Simulation summary

Measurements on LiFePO4 (Pnma) find a density of 3.44 g/cm³. We ran PBE on lithium iron phosphate (space group R-3) (remark: not the ground state) and found that its density is 3.195 g/cm³, its mean distance to the nearest neighbour is 1.667 Å, its lattice constant a is 4.910 Å, its lattice constant c is 23.56 Å and its mean distance from the Fe site to its 6 nearest neighbours is 2.151 Å.

We ran PBE on Pb2FeTaO6 (space group P4/mmm) (on the lattice of Ba2FeTaO6) and found that its net moment is 0.4 μB/atom.

When TiNiSi2 (space group P4/mmm) (+3% biaxial strain in the (001) plane, other dimensions held) is calculated with PBEsol, the lowest optical phonon at the zone centre (negative if imaginary) is 59.78 cm⁻¹.

In the lab, unstrained YAlO3 (Pnma) shows a refractive index of 1.95 (298 K, Ce-activated) and a size of the birefringence of 0.017 (single crystal, at 589 nm). In the lab, unstrained YAlO3 (orthorhombic distorted perovskite (Pbnm), Pnma) shows an electronic permittivity of 3.625 (single crystal, along b, 300 K, spectroscopic ellipsometry). We ran PBEsol on YAlO3 (space group R-3c) (+0.5% biaxial strain in the (0001) plane) and found that its lowest optical phonon at the zone centre (negative if imaginary) is 32.79 cm⁻¹, its mean electronic relative permittivity is 4.280, its long-wavelength refractive index (mean over directions) is 2.069 and its birefringence (extraordinary less ordinary index) is -0.051.

When Nb4AlSiC2 (space group Pm) (at 20 GPa) is calculated with PBE, the density of states within about 0.2 eV of the Fermi level is 0.385 states/eV per atom.

We ran LDA on Mo2S3Se (space group P-3m1) (+3% biaxial strain in the (0001) plane) (remark: doubtful: the gap is so narrow that the bands may be inverted) and found that its mean electron mass is 0.56 m_e.

We ran PBE on full-Heusler MnFe2Ge (remark: not the ground state) and found that its density of states within about 0.2 eV of the Fermi level is 1.042 states/eV per atom, its mean Fermi velocity is 1.371 10⁵ m/s, its spin polarisation near the Fermi level is 94.08 %, its largest spin moment on one atom is 2.615 μB, its Drude plasma energy (mean over directions) is 2.589 eV and its resistivity times mean free path, ρλ (mean over directions) is 12.95 10⁻¹⁶ Ω m².

When W4S5Se3 (space group P3m1) is calculated with PBE+D3(BJ), the hole mass (harmonic mean over directions) is 0.838 m_e.